beta-BaP2O6: theory against experiment

Volume: calculated: DFT-r2SCAN 14.06 Å³/atom | expt.: 14.08 Å³/atom (diffraction); 13.95 Å³/atom (293 K, diffraction)